First-principles data

C2H8AgAsF6N2 [Pnma]
functional: r²SCAN+rVV10
volume per atom: 10.2 Å3/atom
measured: volume = 10.87 Å³/atom (293 K, diffraction)